Calculated properties

According to DFT-r2SCAN, the Pt_Ir defect in MgYIr4 in F-43m (doped with 25% platinum) has a unit-cell parameter a of 7.457 Å, a ⟨dNN⟩ (dopant site, 6-fold coordination) of 2.641 Å and a ΔV/V (per-atom volumes) of 0.895 %. At the DFT-r2SCAN level, tetragonal MoO2 shows a unit-cell parameter a of 4.638 Å, a unit-cell parameter c of 3.195 Å, a calculated density of 6.181 g/cm3, an average nearest-neighbor distance of 2.000 Å and an average nearest-neighbor distance around Mo (CN = 6) of 2.031 Å. Experiment gives it a = 4.847, c = 2.814 Å (diffraction). Experiment gives MoO2 (P21/c) a density of 6.534 g/cm³.